Calculations on monoclinic In$_2$Cd$_3$SnO$_8$ (indium cadmium tin oxide) (Cm, #8) with r2SCAN yield a calculated density of 6.720 g/cm3, a mean distance to the closest neighbouring atom of 2.111 angstrom, a unit cell dimension a of 18.46 angstrom, a unit-cell parameter b of 3.471 angstrom, a unit-cell parameter c of 6.316 angstrom and a conventional unit cell angle β of 96.64 degrees.
With PBE, we obtain for hexagonal intermetallic K$_6$Na$_3$MnBi$_4$ (P6$_3$/mmc, #194) a magnetization M of 0.00 μ_B/atom.
Calculations on Al with LAK yield a DOS within ~0.2 eV of E$_F$ of 0.336 states/eV per atom, an average Fermi velocity of 15.64 10⁵ m/s, a polycrystalline shear modulus in the Voigt-Reuss-Hill approximation of 48.29 GPa, an E$_{Hill}$ of 124.1 GPa, an elastic stiffness constant C$_{11}$ of 153.0 GPa and an elastic stiffness constant C$_{12}$ of 67.96 GPa. As measured, it has a shear modulus of 26.5 GPa (fcc, polycrystal), a Young's modulus of 70 GPa (thin rod), a C11 of 108 GPa (fcc) and a C12 of 62.2 GPa (fcc, single crystal, 298 K).
Calculations on trigonal ordered Ge$_{0.2}$Si$_{0.8}$C (P3m1, #156) (biaxially strained by +1% in the (0001) plane) with HSE06@PBE yield a calculated bandgap of 2.33 eV.
With PBE, we obtain for trigonal Sn$_2$GeSe$_3$ (P$\bar{3}$m1, #164) an atomic volume of 25.9 Å3/atom.
Calculations on rhombohedral HfWTi$_3$C$_5$ (hafnium tungsten titanium carbide) (R3m, #160) with PBE yield a DOS within ~0.2 eV of E$_F$ of 0.233 states/eV per atom.
Calculations on hexagonal Ru$_3$Mn$_3$AsP$_2$ (P$\bar{6}$, #174) with PET-OMat-S (machine-learned potential) yield a K$_0$ of 172 GPa.
With PBE+U, we obtain for MnO (P42/mmc) (on the lattice of CuO) a DOS within ~0.2 eV of E$_F$ of 0.409 states/eV per atom, an average Fermi velocity of 3.691 10⁵ m/s, a spin polarisation of the electronic states near the Fermi level of 33.71 % and a maximum site-projected spin moment of 4.019 Bohr magnetons. Measurements on unstrained MnO (Fm-3m) find an ordered moment of 4.79 μB (for Mn).
With PBEsol, we obtain for trigonal ordered Mg$_{0.25}$Zn$_{0.75}$O (P3m1, #156) (biaxially strained by -1.2% in the (0001) plane) a strain energy E$_s$ of 2.451 meV atom⁻¹ and an average in-plane stress (tensile positive) of -2.611 GPa.
With MACE-MPA-0 (machine-learned potential), we obtain for orthorhombic SnPb$_5$CaGeO$_2$ (Amm2, #38) a ΔE$_f$ of -0.58 eV atom⁻¹.
With HSE06@PBE, we obtain for cubic Li$_2$S (lithium sulfide) (Fm$\bar{3}$m, #225) (keeping the Li$_2$Se lattice) a calculated minimum direct band gap of 4.454 eV.
Calculations on trigonal ordered Si$_{0.5}$Ge$_{0.5}$ (P3m1, #156) (pressurized to 4 GPa) with PBE yield a minimum optical phonon frequency ω$_{min}$ at the Γ point (imaginary modes negative) of 53.03 1/cm.
With PBE, we obtain for orthorhombic intermetallic LaFe$_{10}$Ga$_3$ (Fmm2, #42) a magnetization M of 1.47 μ_B/atom.
Calculations on TiIrO4 (Cmmm) (+1.5% uniaxial strain along [001], other dimensions held) with PBEsol yield a mean distance to the closest neighbouring atom of 1.978 angstrom, a smallest first-neighbour distance of iridium of 1.975 angstrom and a longest Ir–X distance (X = first-shell neighbor) of 1.988 angstrom.
Calculations on In2Al3NP4 (R3m) (at 2 GPa) with PBEsol yield a unit cell dimension a of 3.805 angstrom, a unit-cell parameter c of 47.21 angstrom, a calculated density of 3.775 g/cm3, a mean distance to the closest neighbouring atom of 2.265 angstrom, a smallest first-neighbour distance of aluminum of 1.876 angstrom and a longest Al–X distance (X = first-shell neighbor) of 2.344 angstrom.
Calculations on rhombohedral InGaO$_3$ (indium gallium oxide) (R$\bar{3}$, #148) (biaxially strained by +1% in the (0001) plane) with PBEsol yield an atomic volume of 11.3 Å3/atom. Measurements on unstrained InGaO3 (P63/mmc) find a volume of 11.42 Å³/atom (diffraction).